Computed values

MACE-MPA-0 (machine-learned potential) predicts that substitutional Cd on the Zn site ($\mathrm{Cd_{Zn}}$) in rhombohedral Mg$_{5}$ZnO$_{6}$ (R32, no. 155) (1 in 4) has an energy of substitution of 1.25 eV. HISS gives the (100) surface of Pb3Sn2SeTe4 (I4/mmm) (6.7 Å film) (remark: doubtful: it includes the strain energy of another functional's geometry) a γ$_{surf}$ of 0.48 J/m^2. r2SCAN gives substitutional Ag on the Sr site ($\mathrm{Ag_{Sr}}$) in tetragonal strontium molybdate (1 in 4) a net spin magnetization integrated over the cell of 1 Bohr magnetons and a maximum spin magnetic moment on a single atom of 0.428 Bohr magnetons. r²SCAN+SOC gives monoclinic ZrSn$_{3}$S$_{5}$BrTe$_{2}$ (Cm, no. 8) (far pair) (remark: doubtful: it includes the strain energy of another functional's geometry) a pair interaction energy E$_{int}$ (negative values indicate attraction) of -0.047 eV. HSE06 gives the neutral He interstitial ($\mathrm{He_{i}}$) in tetragonal Nb$_{2}$AlSb$_{3}$ (P-4m2, no. 115) (24-atom cell, from the pure elements) (remark: doubtful: it includes the strain energy of another functional's geometry) a ΔE$_{f}$ of 2.71 eV. r²SCAN+rVV10 predicts that orthorhombic Ca$_{2}$MnWN$_{4}$ (Pmn2$_{1}$, no. 31) has a maximum spin magnetic moment on a single atom of 4.056 Bohr magnetons. M06-SX predicts that monoclinic AlIn$_{2}$Ga$_{5}$As$_{7}$Sb (Pm, no. 6) has a calculated E$_{gap}$ of 0.16 eV. r2SCAN gives a neutral vacant Zn site ($\mathrm{Va_{Zn}}$) in orthorhombic MgZnTe$_{2}$ (Pnma, no. 62) (32-atom cell) an average nearest-neighbor outward relaxation at the defect site of -0.011 angstrom and a maximum host-atom displacement Δr$_{max}$ of 0.276 angstrom. PET-MAD-S 1.6 (machine-learned potential) gives monoclinic Au$_{7}$Ag$_{3}$ (C2/m, no. 12) an E$_{f}$ of -0.03 eV per atom. HISS gives a (001) film of Fe4Al3 (about 10 Å thick ({100} on the underlying cubic axes), with Ga for the outermost Al) a calculated E$_{gap}$ of 0.00 eV. LDA+U predicts that rutile nickel(II) fluoride (P4$_{2}$/mnm, no. 136) has a maximum spin magnetic moment on a single atom of 1.829 Bohr magnetons. Experimentally, it has an ordered moment of 2 μB (tetragonal, for Ni, 23 K). HSE06 gives a neutral vacant S site ($\mathrm{Va_{S}}$) (next to 2 Bi and 1 La) in monoclinic Rb$_{2}$LaBiS$_{4}$ (P2/m, no. 10) (32-atom cell) an average nearest-neighbor outward relaxation at the defect site of -0.091 angstrom and a maximum host-atom displacement Δr$_{max}$ of 0.301 angstrom. PET-OMat-S (machine-learned potential) gives B2 SmTl a V/N of 28.8 Å³ per atom. In the lab, it shows a volume of 28.09 Å³/atom (diffraction). HISS gives Sb substituting for Si in BeAg2SiS4 (I-4) (1 in 5) a calculated energy gap between occupied and unoccupied states of 0.958 eV, a net spin magnetization integrated over the cell of 1 Bohr magnetons and a maximum spin magnetic moment on a single atom of 0.140 Bohr magnetons. HISS predicts that a sheet of trigonal InGaSSe (P3m1, no. 156) (4 layers) (remark: doubtful) has an ionization energy of 6.36 eV. PBEsol predicts that a tetragonal ScPt$_{2}$Zn(110) slab (P4/mmm, no. 123) (9.3 Å film) has a γ$_{surf}$ of 1.28 J/m^2. SevenNet-0 (machine-learned potential) predicts that Ru2NiCuAl4 (I4mm) has an elastic stiffness coefficient c$_{44}$ of 46.65 GPa, a Poisson's ratio (Voigt–Reuss–Hill average) of 0.396, a polycrystalline longitudinal sound velocity of 5.468 km/s, a polycrystalline transverse sound velocity of 2.272 km/s and a Debye temperature from elastic constants of 325.1 K. HSEsol gives a tetragonal CaRuBN(100) slab (P4/nmm, no. 129) (3.6 Å film) a calculated E$_{gap}$ of 0.00 eV. PET-OMAD-S+D3(BJ) (machine-learned potential) gives rhombohedral Sn$_{5}$SiN$_{8}$ (R-3m, no. 166) a bulk modulus K of 194 GPa. SevenNet-l3i5 (machine-learned potential) gives a neutral vacant O site ($\mathrm{Va_{O}}$) (site 6 of 7) in triclinic K$_{2}$Cu$_{3}$Ge$_{5}$O$_{14}$ (P-1, no. 2) (48-atom cell, from the pure elements) a ΔE$_{f}$ of 2.55 eV. EAM (force field) gives tetragonal TiAl$_{8}$ (I4/mmm, no. 139) a shear modulus (VRH average) of 42.68 GPa, an E$_{Hill}$ of 112.1 GPa, an elastic stiffness coefficient c$_{11}$ of 164.3 GPa, an elastic stiffness coefficient c$_{12}$ of 59.90 GPa, an elastic stiffness coefficient c$_{13}$ of 76.46 GPa and an elastic stiffness coefficient c$_{33}$ of 144.0 GPa. r2SCAN gives a monoclinic Mo$_{2}$SiGe$_{3}$(010) slab (Cm, no. 8) (9.8 Å film) a mean density of states in a window of roughly ±0.2 eV centred on E$_{F}$ of 0.534 states/eV per atom. HSE06 gives a sheet of vanadium(V) oxyfluoride (VOF$_{3}$) an a-axis lattice constant of 5.166 angstrom, a b of 9.506 angstrom and a z$_{max}$ − z$_{min}$ of the atomic positions of 4.202 angstrom. HISS predicts that Mo substituting for Ti (6-fold site) in Ti3NiGe2Si2 (Pm) (1 in 12) has a mean density of states in a window of roughly ±0.4 eV centred on E$_{F}$ of 0.352 states/eV per atom.